Simulation summary

| crystal | symmetry | system | functional | remark | result | observed |
|---|---|---|---|---|---|---|
| Fe3Ni2 | P4/mmm | +1.6% strain along the [100] axis, no transverse cell relaxation | HSE | - | computed band gap 0.00 eV | - |
| FeMn2PtNi4 | Pmmm | - | HISS | not the ground state | volume 13.3 Å³/atom | - |
| In7Pb5 | Pmm2 | under biaxial strain of +1.5% in the (001) plane | HISS | - | average DOS within approximately ±0.4 eV of the Fermi level 0.414 states/eV per atom; half-trace of the in-plane stress tensor (compression negative) 0.560 GPa | - |
| Mn4Co2GaSi | P-4m2 | +1.2% biaxial strain in the (001) plane | GGA-PBEsol | doubtful | lattice constant a 3.998 Å; c lattice constant 5.557 Å; calculated density 8.142 g cm⁻³; average distance from each atom to its closest neighbor 2.422 Å; shortest Ga–neighbor distance in the first coordination shell 2.456 Å; longest Ga bond length in the first coordination shell 2.460 Å | - |
| K2SI3Br3 | Fmm2 | under biaxial strain of +1.6% in the (001) plane | GGA-PBEsol | - | CBM effective mass 0.22 m_e | - |
| HfAu2 | I4/mmm | at a pressure of 9 GPa | WC | - | average DOS within approximately ±0.2 eV of the Fermi level 0.459 states/eV per atom; average Fermi velocity 2.950 10⁵ m/s | - |
| BaSrScTiO6 | F-43m | - | PBEsol+U | - | volume 13.2 Å³/atom | - |
| gamma-Si3N4 | - | +0.8% strain applied along the [110] axis | mTASK | - | computed smallest direct gap 5.014 eV | unstrained Si3N4 (Fd-3m): band gap 5.05 eV |
| LaAuZnSb2 | P3m1 | - | PET-OMat-S (machine-learned potential) | - | wavenumber of the lowest-lying optical phonon at the Brillouin zone centre (negative if imaginary) 51.75 cm⁻¹ | - |
| V5Se4 | I4/m | +2.25% biaxial strain parallel to (001), zero out-of-plane strain | r²SCAN | - | average distance from each atom to its closest neighbor 2.535 Å; shortest V–neighbor distance in the first coordination shell 2.517 Å; longest V bond length in the first coordination shell 2.692 Å | - |
| Fe2Au3Ge | P63/mmc | with the lattice vectors of Fe2Cu3Ge | GGA-PBEsol | - | average distance from each atom to its closest neighbor 2.458 Å; ⟨d_NN⟩ (Au site, 12-fold coordination) 2.550 Å | - |
| YGaO3 | Pm-3m | - | r²SCAN | - | hole effective mass (harmonic mean over directions) 0.819 m_e | - |
| Pd2Pt6In | Imm2 | under biaxial strain of +2.25% in the (100) plane | optB88-vdW | - | average DOS within approximately ±0.2 eV of the Fermi level 1.015 states/eV per atom | - |
| RbN3 | R-3m | - | rSCAN | doubtful: it includes the strain energy of another functional's geometry | formation energy from the elements -0.14 eV/atom | RbN3 (I4/mcm): formation enthalpy -0.4184 kJ/mol, or -0.001084 eV/atom (298 K, tabulated standard enthalpy of formation) |
| Mg2N2S | C2/m | - | PET-OMat-S (machine-learned potential) | - | θ_D from elastic constants 625.3 K | - |
| CaSe2 | C2/c | - | optB88-vdW | - | formation energy from the elements -1.43 eV/atom | - |
| Hf4CN | I-4m2 | with the lattice vectors of Ti4CN | N12 | - | computed band gap 0.00 eV | - |
| Y2AuAg3 | P4mm | - | TM | - | volume 20.6 Å³/atom | - |
| VCu3 | P63/mmc | - | HSE | not the ground state | magnetic moment 0.76 μB/atom | - |
| Li2HgSiS2Se2 | Fmm2 | - | DFT-LDA | - | computed smallest direct gap 1.562 eV | - |
| XeCl4 | I4/m | at 4 GPa | HSE06+D3(BJ) | - | computed band gap 2.68 eV | - |
| NbWMn4 | P-3m1 | under biaxial strain of +2% in the (0001) plane | r²SCAN+SOC | doubtful: the average over energy may be far from the value at the Fermi level itself, and can even change the other way | average DOS within approximately ±0.4 eV of the Fermi level 1.327 states/eV per atom | - |
| ordered GeSe0.5Te0.5 | P21/m | - | rev-vdW-DF2 | without LO-TO splitting | highest phonon wavenumber at q = 0 (without LO–TO splitting) 176 cm⁻¹ | - |
| SrRuN3 | Cmcm | - | r²SCAN | - | calculated density 5.197 g cm⁻³; average distance from each atom to its closest neighbor 1.762 Å; lattice constant a 4.064 Å; b-axis length 12.65 Å; c lattice constant 5.738 Å; ⟨d_NN⟩ (Sr site, 2-fold coordination) 2.613 Å | - |